## MoSe2, nanosheet
DFT-PBEsol results
VBM depth below vacuum: 5.36 eV

## BiFeSrPbO6 (space group F-43m, cubic), at 9 GPa
CHGNet 0.3.0 (machine-learned potential) results
remark: not the ground state
mean atomic volume: 13.2 Å³ per atom

## HfCdSi2O7 (space group C2, monoclinic)
DFT-r2SCAN results
remark: doubtful: it includes the strain energy of another functional's geometry
formation energy from the elements: -3.00 eV/atom

## wurtzite AlSb, -2.25% biaxial strain in the (10-10) plane
DFT (LDA) results
mean atomic volume: 27.5 Å³ per atom
lab value: unstrained AlSb (F-43m): volume = 28.86 Å³/atom (diffraction)

## W2MoO9 (space group P4/mmm), at 2.5 GPa
rSCAN results
computed minimum direct band gap: 0.810 eV

## ordered In0.5Ga0.5Se, nanosheet
MS2 results
remark: doubtful
VBM depth below vacuum: 6.25 eV

## Mg3HgS2Se2 (space group Pmm2, orthorhombic)
DFT (LDA) results
remark: doubtful: it includes the strain energy of another functional's geometry
formation energy from the elements: -1.08 eV/atom

## NbSnSe2Te2, sheet, +2.4% biaxial strain in its plane
DFT-PBE results
mean nearest-neighbor separation: 2.705 angstrom
out-of-plane distance between the outermost atoms: 3.193 angstrom
minimum first-shell distance around Se: 2.481 angstrom
distance from selenium to the furthest atom in its first coordination sphere: 2.569 angstrom

## Sn2SiGeO8 (space group I-4)
DFT-PBEsol results
electron effective mass m*: 0.20 m₀

## ZrSrO3 (space group Imma, orthorhombic), -2.4% biaxial strain in the (001) plane, other dimensions held
DFT-PBE results
strain energy: 18.26 meV atom⁻¹
⟨σ_∥⟩ (tension positive): -8.826 GPa

## Sn2Ba3 (space group P43212, tetragonal), -1% uniaxial strain along [001]
DFT-r2SCAN results
remark: doubtful: the k-points may have missed a band edge, or a crossing of bands
computed bandgap: 0.68 eV

## AuFeB8 (space group C2/m, monoclinic)
PET-OMat-S (machine-learned potential) results
mean atomic volume: 8.4 Å³ per atom

## ZrSSe (space group P2/m, monoclinic)
HSE06@PBE results
computed bandgap: 1.05 eV
lab value: ZrSSe (P-3m1): band gap = 1.46 eV (single crystal, n-type, approximate)

## AuInO2 (space group P3m1)
r2SCAN+rVV10 results
D(E) averaged from about 0.2 eV below to about 0.2 eV above E_F: 0.452 states/eV per atom
⟨v_F⟩: 1.134 10⁵ m/s

## Al4In2NSb5 (space group P3m1, trigonal), at 4.5 GPa
DFT-PBEsol results
D(E) averaged from about 0.4 eV below to about 0.4 eV above E_F: 0.165 states/eV per atom

## CdMgSe2 (space group P3m1)
DFT-PBEsol results
mean atomic volume: 27.2 Å³ per atom

## PtHfSe4 (space group P2/m, monoclinic), -3% biaxial strain in the (100) plane
rev-vdW-DF2 results
mean atomic volume: 22.9 Å³ per atom

## 33R-SiC (space group R3m), +1.5% uniaxial strain along [11-20]
MEAM (force field) results
strain energy: 2.558 meV atom⁻¹
uniaxial tensile stress (negative in compression): 5.266 GPa

## AlBNAs (space group P3m1, trigonal)
rVV10 results
remark: doubtful: it includes the strain energy of another functional's geometry
formation energy from the elements: 0.06 eV/atom

## MnSe (space group P63/mmc, hexagonal), -0.5% uniaxial strain along [0001]
DFT-PBEsol results
remark: without LO-TO splitting
top zone-centre optical mode: 194 1/cm

## Mo2VN3 (space group P-6m2, hexagonal), +0.8% biaxial strain in the (11-20) plane
PET-OMat-S (machine-learned potential) results
mean atomic volume: 9.7 Å³ per atom

## HfPbNP, nanosheet, -1.5% biaxial strain in its plane
DFT-PBEsol results
computed bandgap: 0.00 eV

## PbSiCSn (space group P3m1)
DFT (LDA) results
formation energy from the elements: 0.38 eV/atom

## ordered W0.5Mo0.5O3 (space group Cmm2, orthorhombic), started as Cmm2 (form 1)
DFT-PBEsol results
remark: without LO-TO splitting
top zone-centre optical mode: 1016 1/cm

## Co2NiRu (space group P4/mmm, tetragonal)
LAK results
remark: doubtful
mean atomic volume: 12.6 Å³ per atom

## ordered Ge0.4Si0.6C (space group R3m, rhombohedral)
DFT-r2SCAN results
computed minimum direct band gap: 2.460 eV

## Ti2Si (space group Fd-3m, cubic)
DFT (LDA) results
formation energy from the elements: -0.11 eV/atom

## FeCoPtNi (space group Pmmm)
EAM (force field) results
remark: without LO-TO splitting
top zone-centre optical mode: 278 1/cm

## body-centered tetragonal ZnO, +3% biaxial strain in the (001) plane, other dimensions held
DFT-r2SCAN results
hole effective mass (harmonic mean over directions): 0.515 m₀
strain energy: 17.71 meV atom⁻¹
⟨σ_∥⟩ (tension positive): 7.282 GPa
lab value: unstrained ZnO (P63mc): hole mass = 0.59 m_e (overall value)

## ordered Mg0.5Zn0.5Cl2 (space group P-4m2, tetragonal), +2% uniaxial strain along [110]
DFT (LDA) results
mean atomic volume: 22.0 Å³ per atom

## ZrSi2N4 (space group Pm, monoclinic), on the lattice of GeSi2N4
GLLB-SC results
computed bandgap: 3.17 eV

## YScAlN3 (space group Imm2)
mBJ results
hole effective mass (harmonic mean over directions): 0.453 m₀